Computed values

PBEsol run on BiGaO3 (space group P21/c), (001) surface, 3.8 Å film finished: electron affinity = 2.67 eV
HSE06 run on 4H-ZnS, iodine-for-sulfur substitution (site 2 of 2), on 1 of 16 sublattice sites (remark: doubtful: it includes the strain energy of another functional's geometry) finished: substitution energy = 3.00 eV
r2SCAN+rVV10 run on PtPdTe₃Se, neutral missing selenium atom in a sheet, cell size N_atoms = 24 finished: height between the outermost atoms = 8.104 Å, mean outward shift of the defect site's first shell of neighbours = 0.137 Å, largest shift of a host atom = 0.295 Å
HSE12 run on LaB₄C₄ (space group P-6m2, No. 187) (remark: doubtful: it includes the strain energy of another functional's geometry) finished: energy of mixing from LaC8 and LaB8 in the P6/mmm structure = -407.3 meV/atom
PBEsol run on Lu₂Si₂O₇ (space group P4₃2₁2, No. 96) finished: volume = 11.6 Å³ per atom; vs measured: volume 11.70 Å³/atom (293 K, diffraction)
optPBE-vdW run on NbSn3S8, sheet (remark: doubtful: the k-points may have missed a band edge, or a crossing of bands) finished: ionization energy = 5.89 eV
LDA run on chalcopyrite ZnSiN₂, aluminum-for-zinc substitution, on 1 of 8 sublattice sites (remark: doubtful: it includes the strain energy of another functional's geometry) finished: substitution energy = 0.09 eV
HSE06 run on MoSeTe (space group P6₃mc, No. 186) finished: calculated smallest direct gap = 1.669 eV, hole mass (harmonic mean over directions) = 0.985 m_e
r2SCAN+D3(BJ) run on InGaSe3 (space group Cmc21), sheet, 1 layer finished: electron effective mass = 0.27 electron masses
r2SCAN+D3(BJ)-ATM run on ordered In₀.₅Ga₀.₅AlO₃ (space group C2/c, No. 15) finished: volume = 11.5 Å³ per atom
SevenNet-l3i5 (machine-learned potential) run on ZnSnO₃ (space group R32, No. 155), neutral copper at an interstitial site, 40-site supercell, all Δμ = 0 relative to the elemental phases finished: formation energy = 2.43 eV
HSE06 run on defect chalcopyrite MnGa₂Se₄, aluminum-for-manganese substitution, on 1 of 5 sublattice sites finished: calculated widest gap near the Fermi level = 2.089 eV, largest spin moment on one atom = 4.438 μB; vs measured: MnGa2Se4 (I-4): optical gap 2.5 eV (at 298 K, from a Tauc plot of absorption, on a single crystal)
PBEsol run on LiTlZnSe₂(0 1 0) surface (space group C2/m, No. 12), film thickness 8.3 Å finished: surface energy = 0.36 J/m²
HSE06 run on Sc₃Ir₂CoSn₃ (space group P-62m, No. 189), zirconium-for-scandium substitution, on 1 of 9 sublattice sites finished: density of states within about 0.4 eV of the Fermi level = 0.230 states/eV per atom, spin polarisation near the Fermi level = -13.82 %, net spin moment of the cell = 1.734 μB, largest spin moment on one atom = 1.058 μB
r2SCAN run on LaY3LuP5 (space group Cm) finished: formation energy = -1.83 eV per atom
PET-OMat-S (machine-learned potential) run on SrRu₂Ge₂ (space group I4/mmm, No. 139), arsenic-for-germanium substitution, on 1 of 10 sublattice sites finished: substitution energy = -0.57 eV
PBEsol+DMFT run on Rh6CoPt2, (100) film, about 11 Å thick (on the ordered crystal's own axes), with Ir for the outermost Rh finished: largest lasting moment of a d shell in the paramagnet = 1.077 μB, largest instantaneous moment of a d shell = 1.750 μB, mass enhancement of the quasiparticles = 1.462
MS-B86bl run on tetragonal Pt₃Al (space group P4/mbm, No. 127), rhodium-for-platinum substitution (site 3 of 3), on 1 of 24 sublattice sites (remark: doubtful: it includes the strain energy of another functional's geometry) finished: substitution energy = 0.25 eV
PBEsol run on Cs₂TaF₂Br₄ (space group C2/m, No. 12) finished: volume = 32.1 Å³ per atom
r2SCAN run on PdTl₂Br₂Cl₄(1 0 0) surface (space group I4/mmm, No. 139), film thickness 13.9 Å finished: electron affinity = 6.31 eV
SG4 run on In₄NP₂As (space group Pmm2, No. 25), antimony-for-nitrogen substitution, on 1 of 4 sublattice sites finished: density of states within about 0.4 eV of the Fermi level = 0.077 states/eV per atom
BLYP run on SrCa₂Zn₃(1 1 0) surface (space group P4/mmm, No. 123), film thickness 10.4 Å finished: surface energy = 0.66 J/m²
TASK run on CsK₂Br₃(0 1 0) surface (space group Immm, No. 71), film thickness 13.7 Å finished: ionization energy = 6.10 eV
r2SCAN+rVV10 run on Heusler FeCo₂Ge, zinc-for-iron substitution, on 1 of 8 sublattice sites (remark: doubtful: it includes the strain energy of another functional's geometry) finished: substitution energy = 0.42 eV